* InRh in No. 12: r²SCAN average volume per atom 17 Å^3/atom [expt.: InRh (Pm-3m): volume 16.32 Å³/atom (diffraction)]
* RhPtAgAl in F-43m: PBEsol+DMFT largest long-lived d-shell local moment in the paramagnetic state 0.110 Bohr magnetons, maximum equal-time d-shell moment 1.175 Bohr magnetons, quasiparticle mass enhancement 1.117
* Ag$_{3}$Cu$_{2}$Gd$_{6}$Zn in No. 107: r²SCAN average volume per atom 23 Å^3/atom
* Cu$_{3}$NiPt$_{4}$ in No. 123: rVV10 calculated band gap E$_{g}$ 0.0 eV
* AuGeZn$_{2}$ in No. 123: PBEsol+D3(BJ) formation energy 0.0 eV per atom
* BaZrF6 in Fm-3m, -1.5% biaxial strain in the (110) plane: HSE06+BSE E$_{b}$ (lowest direct exciton) 3.814 eV, lowest optically allowed excitonic transition energy 6.323 eV, photon energy at which the absorption coefficient reaches 10 μm⁻¹ 6.714 eV, reflectivity at 589 nm 3.394 %, refractive index n (λ = 589 nm) 1.452
* Pb2CoTeO6 in R-3, +2.4% uniaxial strain along [0001]: HSE average transverse strain -0.742 %
* Ba$_{4}$BiNiO$_{8}$ in No. 65, [001] axis strained uniaxially by +4.5%: TM average DOS within approximately ±0.4 eV of the Fermi level 0.197 states/eV per atom
* Cd4HgSeTe4 in I4mm: PET-OMAD-S (machine-learned potential) average volume per atom 26 Å^3/atom
* KNbS$_{3}$ in No. 38, -3.6% strain along the [001] axis, no transverse cell relaxation: optPBE-vdW (remark: doubtful: it relaxed to a cell whose proportions differ from the given one's by over 8%) ΔE vs. the undeformed cell 3.791 meV atom⁻¹, uniaxial stress (tension positive) -1.231 GPa
* Fe$_{2}$Ga$_{2}$Ir$_{2}$VZr in No. 115: GGA-PBEsol density ρ 11.80 g/cm^3, mean nearest-neighbour distance 2.568 Å, lattice parameter a 4.147 Å, lattice constant c 6.362 Å, average distance from the V site to its 8 nearest neighbors 2.536 Å
* Ca$_{2}$O$_{4}$Ru in No. 139: GGA-PBEsol reflectivity at 589 nm 8.772 %, refractive index n (λ = 589 nm) 1.782, extinction coefficient at 589 nm 0.272, refractive index n (λ = 193 nm) 2.767, extinction coefficient at 193 nm 1.741